First-principles data

Task: estimate the r2SCAN+D3(BJ) result for ordered GaSe0.5S0.5 in Pm, monoclinic.
Answer: atomic volume 23.0 Å^3/atom

Task: estimate the PBEsol result for Mg2Co4As3P in Amm2.
Answer: atomic volume 14.2 Å^3/atom

Q: What does MACE-MPA-0 (machine-learned potential) give for CoPdNi3 in Imm2, orthorhombic?
A: The atomic volume is 11.9 Å^3/atom.

Q: What does PBEsol give for Ta3Au in P4/mmm, tetragonal?
A: The atomic volume is 17.4 Å^3/atom.
In the lab, Ta3Au (Pm-3n) shows a volume of 17.78 Å³/atom (diffraction).

Q: What does r2SCAN+rVV10 give for Zr2CoRuSi2 in C2/m, monoclinic?
A: The atomic volume is 15.3 Å^3/atom.

Q: What does r2SCAN give for ordered Ti4Al2.5Ga0.5 in Immm, orthorhombic?
A: The atomic volume is 16.0 Å^3/atom.

Task: estimate the r2SCAN result for ordered Ge0.75Sn0.25Pb in Cm, monoclinic.
Answer: atomic volume 33.4 Å^3/atom

Q: What does r2SCAN give for Zn3In2Se6 in R3?
A: The atomic volume is 25.6 Å^3/atom.

Task: estimate the r2SCAN result for Cs3Rb2AuBi2 in R-3m, rhombohedral.
Answer: atomic volume 45.4 Å^3/atom

Q: What does HSE06 give for YSc2InN4 in P2/m?
A: The atomic volume is 12.4 Å^3/atom.

Task: estimate the PET-OMat-S (machine-learned potential) result for Ta4V4Ga3Ge in P2/m.
Answer: atomic volume 15.4 Å^3/atom

Task: estimate the HSE06 result for CsZnTlF4 in Fmm2, orthorhombic.
Answer: atomic volume 18.9 Å^3/atom

Q: What does AM05 give for Ge5Sb3 in Pm-3m, cubic?
A: The atomic volume is 22.6 Å^3/atom.

Task: estimate the PBEsol result for Zr2TaGe2 in P4/mbm, tetragonal.
Answer: atomic volume 17.9 Å^3/atom

Q: What does PBEsol give for Rb2Be8As5P in P2/m?
A: The atomic volume is 17.3 Å^3/atom.

Task: estimate the rVV10 result for HfZr2Se2Te4 in Cm, monoclinic.
Answer: atomic volume 29.8 Å^3/atom